DFT results

LiAu3 (Pm-3m); rSCAN (remark: doubtful: it includes the strain energy of another functional's geometry); formation energy -0.33 eV per atom
Sc<sub>4</sub>Ru<sub>2</sub>InAl (Pmmm); GGA-PBE; formation energy -0.56 eV per atom
Ag<sub>2</sub>In<sub>2</sub>Sn (Cm); GGA-PBEsol; formation energy 0.04 eV per atom
ZrTi<sub>2</sub>TaSi<sub>8</sub> (C222); r2SCAN+rVV10 (remark: doubtful: it includes the strain energy of another functional's geometry); formation energy -0.51 eV per atom
B1 sodium chloride; LAK; formation energy -2.18 eV per atom [lab value: formation enthalpy -411 kJ/mol (298 K, bomb calorimetry)]
ZrPtS4 (P2/m); PBE+D3(BJ); formation energy -0.96 eV per atom
indium monotelluride (Pnnm); GGA-PBE; formation energy -0.27 eV per atom [lab value: InTe (I4/mcm): formation enthalpy -17.2 kcal/mol, or -0.373 eV/atom (298 K)]
Sn<sub>2</sub>GeSiO<sub>8</sub> (I-4); GGA-PBEsol; formation energy -1.92 eV per atom
VMo<sub>2</sub>CrN<sub>4</sub> (P-3m1); GGA-PBE (remark: doubtful: it includes the strain energy of another functional's geometry); formation energy -0.59 eV per atom
CdZn<sub>4</sub>SSe<sub>4</sub> (R3m); r²SCAN (remark: doubtful: it includes the strain energy of another functional's geometry); formation energy -0.82 eV per atom
Co<sub>2</sub>Ni<sub>2</sub>GeSi<sub>3</sub> (Pm); PW91; formation energy -0.42 eV per atom
ScIrAs (P-62m); LDA; formation energy -1.04 eV per atom
Sr<sub>2</sub>BiTaO<sub>6</sub> (P2<sub>1</sub>/c); LAK (remark: doubtful: it includes the strain energy of another functional's geometry); formation energy -2.70 eV per atom
titanium dioxide (C222<sub>1</sub>); GGA-PBE; formation energy -3.03 eV per atom [lab value: TiO2 (P42/mnm): formation enthalpy -943.9 kJ/mol (298 K, CODATA review of thermochemical data)]
defect chalcopyrite cadmium thiogallate; MACE-MPA-0 (machine-learned potential); formation energy -0.70 eV per atom
CaMnFeP<sub>2</sub> (I-4m2); GGA-PBEsol; formation energy -0.88 eV per atom